RbZn₄P₃ in R3̄m, No. 166, on the lattice of KZn4P3 | r²SCAN | computed bandgap energy 0.6 eV
L12 PtPd₃, -2% biaxial strain in the (001) plane | r²SCAN (remark: without LO-TO splitting) | top zone-centre optical mode 225 cm-1
ZrNbGe in P4/nmm, No. 129 | r²SCAN | lattice constant a 3.850 Å | unit-cell parameter c 7.570 Å | mass per unit volume 7.599 g/cc | mean NN distance 2.772 Å | avg. distance from Nb to its 8 NNs 2.745 Å
Ba3SrHf4O12 in Amm2, +3.6% biaxial strain in the (001) plane | HSE12 | computed bandgap energy 5.5 eV
TiGeSi in F222, No. 22 | GGA-PBEsol | DOS within ~0.2 eV of EF 0.368 states/eV per atom | direction-averaged ωp 4.986 eV | directionally averaged resistivity–mean free path product 13.08 10⁻¹⁶ Ω m²
Ta2WMo3 in P4/mmm | GGA-PBEsol | (ρλ)_ab 8.045 10⁻¹⁶ Ω m² | c-axis resistivity scaling figure of merit (ρ0λ) 8.195 10⁻¹⁶ Ω m² | Poisson's ratio (Hill) 0.311 | polycrystalline longitudinal elastic wave velocity vl 5.388 km s⁻¹ | transverse acoustic velocity vT in polycrystalline form 2.824 km s⁻¹ | Debye temperature from elastic constants 372.7 K
In₃AlP₂As₂ in Cmm2, No. 35 | evGW0@r²SCAN | computed bandgap energy 1.4 eV
YGaN₂ in R3m, No. 160 | HSE | effective mass of electrons 0.21 m0
WMo₂S₄Te₂ in Cm, No. 8 | rVV10 | lattice constant a 13.40 Å | lattice parameter b 3.339 Å | unit-cell parameter c 10.28 Å | mass per unit volume 6.603 g/cc | mean NN distance 2.502 Å | angle β between the conventional lattice vectors a and c 123.9 deg
MgHgO₂ in P6₃/mmc, No. 194 | GGA-PBEsol (remark: doubtful: two programs disagree under PBEsol) | computed bandgap energy 1.9 eV
RbCl₃ in R3̄m, No. 166 | DFT-LDA | computed bandgap energy 2.5 eV
Cs₂Pt₃Se₄ in Fmmm, No. 69 | SevenNet-l3i5 (machine-learned potential) | E_f -0.7 eV/atom
BaSrZnP2 in Cmc21 | HSE | computed bandgap energy 1.3 eV
Sc₃Si in P6₃/mmc, No. 194 | r²SCAN+rVV10 | DOS within ~0.2 eV of EF 1.375 states/eV per atom
ceria (CeO₂), -4.5% biaxial strain in the (110) plane, other dimensions held | r²SCAN0+SOC | computed Eg^dir 5.069 eV [measured: unstrained CeO2 (cubic fluorite, Fm-3m): smallest direct gap = 3.27 eV (powder, UV-vis absorption)]
Co₂Al₂PbSi in Imma, No. 74 | GGA-PBEsol | magnetic moment 0.2 μB per atom
Hf₃TaNb₂Au₂ in I4mm, No. 107 | PET-OMat-S (machine-learned potential) | transverse acoustic velocity vT in polycrystalline form 1.777 km s⁻¹ | Debye temperature from elastic constants 221.9 K
Pt3Pd5 in R-3m, on the lattice of Pt3Ag5 | optB88-vdW (remark: doubtful) | DOS within ~0.2 eV of EF 2.299 states/eV per atom
MgZnTe₂ in P4̄m2, No. 115, +1.5% biaxial strain in the (100) plane | HSE | computed bandgap energy 2.3 eV
AgGa₂PTe₂ in I4̄m2, No. 119 | r²SCAN | lowest optical-branch frequency at the BZ center (negative for an imaginary mode) 29.15 cm-1
VFe₂ in Immm, No. 71 | GGA-PBEsol (remark: doubtful) | magnetic moment 1.1 μB per atom
Ga₂AsSb in P3m1, No. 156, -1.2% uniaxial strain along [11-20] | HSE | volume per atom 26 Å³/atom
MgScS₂ in R3̄m, No. 166 | HSE | E_f -1.7 eV/atom
SnGeS₄ in P4̄2c, No. 112 | r²SCAN | hole conductivity effective mass (directional harmonic mean) 2.861 m0